DFT results

Formula & Space group & Case & Theory & Remark & Result & lab value \\
\hline
hexagonal CaAgP & P-62m, #189 & - & PET-MAD-S 1.6+D3(BJ) (machine-learned potential) & - & atomic volume 19.4 Å^3/atom & volume = 19.93 Å³/atom (diffraction) \\
ordered ZrSe1.5S0.5 & - & two-dimensional structure & PBE & - & E_vac − E_CBM 5.20 eV & - \\
trigonal AuCuSnBi & P3m1, #156 & - & PBE & - & frequency of the lowest Γ-point optical mode (negative values denote imaginary frequencies) 67.33 cm-1 & - \\
(11-20) rhombohedral KO3Br surface & R3m, #160 & d_slab = 17.8 Å & PET-OMat-S (machine-learned potential) & - & surface energy 0.10 J m⁻² & - \\
inverse spinel MgGa2O4 & Imma, #74 & titanium-for-gallium substitution (Ti_Ga) (6-fold site), site fraction 1/8 & MACE-MPA-0 (machine-learned potential) & - & substitutional energy -2.57 eV & - \\
(001) Al surface & - & d_slab = 10.1 Å & RPBE & - & DOS near EF (about ±0.2 eV) 0.484 states/eV per atom & - \\
(11-20) trigonal GaAlNAs surface & P3m1, #156 & d_slab = 3.5 Å & PBEsol & - & mean nearest-neighbor separation 1.956 Å; extent of the slab's atomic coordinates along the surface normal 2.941 Å; minimum nearest-neighbour distance 1.787 Å & - \\
rhombohedral ScAlIn2O6 & R3, #146 & - & PBEsol & - & electron effective mass m* 0.30 m0 & - \\
GeSb2Te4 & - & two-dimensional structure & optB86b-vdW & doubtful & ionization potential (IP) 4.64 eV & - \\
trigonal SnPbSi2 & P3m1, #156 & - & PET-OMAD-S (machine-learned potential) & - & Voigt–Reuss–Hill shear modulus 25.52 GPa; Hill Young's modulus EH 65.85 GPa; elastic constant C11 86.83 GPa; elastic constant C12 38.94 GPa; elastic constant C13 28.69 GPa; elastic constant C33 104.6 GPa & - \\
Sb2SeTe2 & R3m & - & HSE06@PBE & - & theoretical band-gap energy 0.22 eV & Sb2SeTe2 (R-3m): band gap = 0.34 eV (296 K, optical transmission) \\
ReRu3 & P63/mmc & (0001) surface, 8.7 Å film & PBE & - & surface energy 2.75 J m⁻² & - \\
Hf3TiC2N2 & P4mm & (110) surface, 6.8 Å film & vdW-DF-C09 & - & work function 3.10 eV & - \\
orthorhombic WTiSi2 & Imm2, #44 & - & PBEsol & - & ΔEf -0.38 eV/atom & - \\
hexagonal HfC & P63/mmc, #194 & neutral interstitial copper atom (Cu_i), C-rich limit, 32-atom supercell & SevenNet-l3i5 (machine-learned potential) & - & defect formation enthalpy ΔHf 1.34 eV & - \\
(100) orthorhombic ordered PtGe0.5Si0.5 surface & Pmma, #51 & d_slab = 9.9 Å & PET-OMAD-S (machine-learned potential) & - & surface energy 0.70 J m⁻² & - \\
(010) orthorhombic Zn2SiO4 surface & Pbam, #55 & d_slab = 4.7 Å & r2SCAN & - & ionization potential (IP) 5.25 eV & - \\
(100) orthorhombic perovskite LaScO3 surface & - & d_slab = 11.5 Å & PBEsol & - & ionization potential (IP) 5.63 eV & - \\
(110) tetragonal Ca3BN3 surface & P4/mmm, #123 & d_slab = 5.1 Å & PBE & - & E_vac − E_CBM 2.02 eV & - \\
hexagonal ThIrCd & P-62m, #189 & - & optB88-vdW & - & DOS near EF (about ±0.4 eV) 0.721 states/eV per atom & - \\
(100) monoclinic WMo6 surface & C2/m, #12 & d_slab = 9.0 Å & WC & - & DOS near EF (about ±0.2 eV) 0.818 states/eV per atom & - \\
GeIn2Te4 & - & neutral antisite germanium on the indium sublattice (Ge_In) in a sheet, periodic cell with 28 atoms & r2SCAN & - & DOS near EF (about ±0.4 eV) 0.289 states/eV per atom & - \\
orthorhombic GeSe & - & - & LDA & - & ΔEf -0.23 eV/atom & formation enthalpy = -50.3 kJ/mol (298.15 K, fluorine combustion calorimetry) \\
(100) orthorhombic ordered Ga0.8Al0.2P0.2As0.8 surface & Imm2, #44 & d_slab = 6.0 Å & r2SCAN & - & surface energy 0.84 J m⁻² & - \\